{"formula": "GaMn2NTi", "sg": "P4/mmm", "xc": "DFT (r2SCAN)", "volume per atom [Å3/atom]": 13.0}
{"formula": "RbRuF6", "sg": "R-3m", "xc": "DFT (r2SCAN)", "volume per atom [Å3/atom]": 16.2}
{"formula": "Y2PtSi2", "sg": "P63/mmc", "xc": "DFT (r2SCAN)", "volume per atom [Å3/atom]": 21.2}
{"formula": "La2HfO5", "sg": "C2/c", "xc": "DFT (PBE)", "ρ [g/cc]": 7.20, "decomposition energy ΔEd (compound minus competing phases) [meV per atom]": 48, "E_coh per atom [eV per atom]": 7.26}
{"formula": "elpasolite Br6Cs2LuNa", "xc": "r2SCAN+rVV10", "volume per atom [Å3/atom]": 34.4}
{"formula": "LiLuPb", "sg": "P63mc", "xc": "DFT (r2SCAN)", "modulus of rigidity [GPa]": 45.8, "E [GPa]": 108}
{"formula": "Cl4CsMn", "sg": "R-3", "xc": "r2SCAN+U+rVV10", "enthalpy of formation [eV per atom]": -1.65}
{"formula": "Ba4O11Sr2Ta2", "sg": "I4/m", "xc": "hybrid DFT (HSE06)", "enthalpy of formation [eV per atom]": -2.94}
{"formula": "Ni9O10", "sg": "P2/m", "xc": "r2SCAN+U", "remark": "the magnetic order is undecided", "net spin moment [μB per atom]": 0.11}
{"formula": "AuK3O", "sg": "Cmcm", "xc": "DFT (r2SCAN)", "ρ [g/cc]": 3.89, "E_coh per atom [eV per atom]": 2.56}
{"formula": "GdH8Nb", "sg": "C2/c", "xc": "DFT (r2SCAN)", "ρ [g/cc]": 5.00, "decomposition energy ΔEd (compound minus competing phases) [meV per atom]": 124, "E_coh per atom [eV per atom]": 3.14, "DOS(EF) [per eV per atom]": 0.00}
{"formula": "As2Ba2LiMg", "sg": "Ibam", "xc": "DFT (r2SCAN)", "volume per atom [Å3/atom]": 26.9}
{"formula": "CaCd2", "sg": "P63/mmc", "xc": "DFT (r2SCAN)", "enthalpy of formation [eV per atom]": -0.38}
{"formula": "GeN4SnZn2", "sg": "I-42m", "xc": "an optimally tuned hybrid with spin-orbit coupling", "calculated band gap Eg [eV]": 1.82}
{"formula": "Au2V", "sg": "P6/mmm", "xc": "DFT (PBE)", "ρ [g/cc]": 14.86, "decomposition energy ΔEd (compound minus competing phases) [meV per atom]": 152, "E_coh per atom [eV per atom]": 3.72}
{"formula": "Fe2Ni6N", "sg": "Fm-3m", "xc": "DFT (PBEsol)", "calculated band gap Eg [eV]": 0.00}
{"formula": "rhombohedral double perovskite CrO6OsSr2", "xc": "DFT (r2SCAN)", "ρ [g/cc]": 7.19, "decomposition energy ΔEd (compound minus competing phases) [meV per atom]": -79, "E_coh per atom [eV per atom]": 5.65}
{"formula": "B6MoReW", "sg": "P3m1", "xc": "DFT (r2SCAN)", "enthalpy of formation [eV per atom]": -0.40}
{"formula": "Cs3F3S10W5", "sg": "P-1", "xc": "r2SCAN+rVV10", "calculated V(dE_g/dV) [eV]": 0.57, "bandgap shift per unit pressure [meV per GPa]": -26.8, "calculated change in the minimum direct gap per unit volumetric strain [eV]": 1.40}
{"formula": "H5MgNa3", "sg": "P4/mbm", "xc": "DFT (r2SCAN)", "ρ [g/cc]": 1.43, "decomposition energy ΔEd (compound minus competing phases) [meV per atom]": 14, "E_coh per atom [eV per atom]": 2.13}
{"formula": "Cd3Y(111) surface", "sg": "Fm-3m", "xc": "DFT (r2SCAN)", "γ_surf [J/m^2]": 1.03}
{"formula": "Be4MnV", "sg": "F-43m", "xc": "DFT (PBE)", "enthalpy of formation [eV per atom]": -0.31}
{"formula": "LaO6SbTe", "sg": "P6322", "xc": "DFT (r2SCAN)", "net spin moment [μB per atom]": 0.00}
{"formula": "KVO3", "sg": "Pbcm", "xc": "r2SCAN+U", "calculated band gap Eg [eV]": 3.47, "observed": "band gap 3.1 eV (powder, 295 K, diffuse reflectance)"}